According to HSE06@PBE, W at the Mo position (next to 6 Se) in Mo2SSe3 (P3m1) (1 in 8) has a theoretical maximum bandgap in the neighbourhood of the Fermi energy of 1.162 eV and a theoretical HOMO-LUMO energy gap ΔEHL of 1.162 eV.
At the hybrid DFT (HSE06) level, a neutral Cu interstitial defect in Al3P2As (P3m1) (24-atom cell) (remark: doubtful) shows a theoretical maximum bandgap in the neighbourhood of the Fermi energy of 1.691 eV, a net spin magnetisation per cell of 0.500 μB and a maximum spin magnetic moment on a single atom of 0.014 μB.
According to mBJ, a neutral O vacancy defect (site 2 of 6) in HfZr3O8 (Amm2) (24-atom cell) has a theoretical maximum bandgap in the neighbourhood of the Fermi energy of 2.855 eV and a theoretical HOMO-LUMO energy gap ΔEHL of 1.947 eV.
At the DFT-PBEsol level, a neutral S vacancy defect in a sheet of HfS2 (36-atom cell) shows a theoretical maximum bandgap in the neighbourhood of the Fermi energy of 1.284 eV and a theoretical HOMO-LUMO energy gap ΔEHL of 0.000 eV.
According to PBEsol+D3(BJ), neutral antisite S on the Te sublattice (site 2 of 2) in Ga4Te2SeS (P3m1) (32-atom cell) has a theoretical maximum bandgap in the neighbourhood of the Fermi energy of 0.407 eV and a theoretical HOMO-LUMO energy gap ΔEHL of 0.407 eV.
According to WC, a neutral O interstitial in SrWO4 (C2/c) (24-atom cell) has a theoretical maximum bandgap in the neighbourhood of the Fermi energy of 3.679 eV and a theoretical HOMO-LUMO energy gap ΔEHL of 3.679 eV.
According to GLLB-SC, galena (PbS) has a theoretical maximum bandgap in the neighbourhood of the Fermi energy of 1.245 eV and a theoretical HOMO-LUMO energy gap ΔEHL of 1.245 eV. Experiment gives PbS (Fm-3m) a band gap of 0.41 eV (powder, diffuse reflectance).
According to r²SCANh, Al at the Sb position (next to 2 S, 1 Se and 3 Te) in Sb2SeSTe (P2/m) (1 in 16) has a theoretical maximum bandgap in the neighbourhood of the Fermi energy of 1.242 eV and a theoretical HOMO-LUMO energy gap ΔEHL of 1.242 eV.
According to DFT (r2SCAN), Pb4Se3Te (R-3m) has a theoretical maximum bandgap in the neighbourhood of the Fermi energy of 0.669 eV and a theoretical HOMO-LUMO energy gap ΔEHL of 0.669 eV.
According to rev-vdW-DF2, CdGe2I6 (P-3m1) has a theoretical maximum bandgap in the neighbourhood of the Fermi energy of 1.799 eV and a theoretical HOMO-LUMO energy gap ΔEHL of 1.799 eV.
According to DFT-PBEsol, F at the O position (site 6 of 6) in W3MoO12 (P4) (1 in 24) has a theoretical maximum bandgap in the neighbourhood of the Fermi energy of 0.290 eV and a theoretical HOMO-LUMO energy gap ΔEHL of 0.000 eV.
At the DFT (LDA) level, alpha-Li3N shows a theoretical maximum bandgap in the neighbourhood of the Fermi energy of 1.100 eV and a theoretical HOMO-LUMO energy gap ΔEHL of 1.100 eV. Measurements on it find a band gap of 2.2 eV (300 K).
At the DFT (r2SCAN) level, GaAs (I-4m2) (under -3% of biaxial strain in the (001) plane) shows a theoretical maximum bandgap in the neighbourhood of the Fermi energy of 1.050 eV and a theoretical HOMO-LUMO energy gap ΔEHL of 1.050 eV. As measured, unstrained GaAs (sphalerite, F-43m) has a band gap of 1.42 eV (298 K).
At the optB86b-vdW level, Al substituting for Si (site 1 of 3) in Sn3Si3N8 (Pm) (1 in 6) shows a theoretical maximum bandgap in the neighbourhood of the Fermi energy of 1.469 eV and a theoretical HOMO-LUMO energy gap ΔEHL of 0.000 eV.
According to AM05, S at the N position in spinel Ge3N4 (1 in 16) has a theoretical maximum bandgap in the neighbourhood of the Fermi energy of 0.681 eV and a theoretical HOMO-LUMO energy gap ΔEHL of 0.000 eV.
According to HSEsol, a sheet of Sb2S2BrI has a theoretical maximum bandgap in the neighbourhood of the Fermi energy of 2.441 eV and a theoretical HOMO-LUMO energy gap ΔEHL of 2.441 eV.
According to DFT-PBE, Sn substituting for Al in Sc2GaAlO6 (R3) (1 in 4) has a theoretical maximum bandgap in the neighbourhood of the Fermi energy of 3.075 eV and a theoretical HOMO-LUMO energy gap ΔEHL of 0.000 eV.
At the DFT-PBE level, a neutral N interstitial in willemite-II Si3N4 (28-atom cell) shows a theoretical maximum bandgap in the neighbourhood of the Fermi energy of 2.104 eV and a theoretical HOMO-LUMO energy gap ΔEHL of 0.203 eV. In the lab, undoped Si3N4 (amorphous) shows a band gap of 5.0 eV (stoichiometric).
According to DFT (LDA), Sb at the Te position (site 2 of 3) in Mg4STe3 (P3m1) (1 in 12) (remark: doubtful: the moment doesn't fit the electron count, so bands are partly filled on this k-mesh) has a theoretical maximum bandgap in the neighbourhood of the Fermi energy of 0.969 eV and a theoretical HOMO-LUMO energy gap ΔEHL of 0.000 eV.
At the DFT-PBEsol level, neutral antisite Sb on the Te sublattice (next to 3 Bi and 3 Sb) in a sheet of BiSbTe3 (20-atom cell) shows a theoretical maximum bandgap in the neighbourhood of the Fermi energy of 0.605 eV and a theoretical HOMO-LUMO energy gap ΔEHL of 0.000 eV.
According to DFT-PBEsol, Si at the Al position (site 2 of 4) in InAl2N3 (P3m1) (1 in 12) has a theoretical maximum bandgap in the neighbourhood of the Fermi energy of 0.339 eV and a theoretical HOMO-LUMO energy gap ΔEHL of 0.000 eV.
At the PBE0@PBE level, Cd at the Na position (site 1 of 2) in KNa4Cl5 (C2/m) (1 in 12) shows a theoretical maximum bandgap in the neighbourhood of the Fermi energy of 3.795 eV, a theoretical HOMO-LUMO energy gap ΔEHL of 1.548 eV, a net spin magnetisation per cell of 0.972 μB and a maximum spin magnetic moment on a single atom of 0.252 μB.
At the hybrid DFT (HSE06) level, CsSi (I41/acd) shows a theoretical maximum bandgap in the neighbourhood of the Fermi energy of 1.645 eV and a theoretical HOMO-LUMO energy gap ΔEHL of 1.645 eV.
At the DFT-PBEsol level, Zn at the Al position in ScAlO3 (R32) (1 in 8) shows a theoretical maximum bandgap in the neighbourhood of the Fermi energy of 4.261 eV and a theoretical HOMO-LUMO energy gap ΔEHL of 0.000 eV.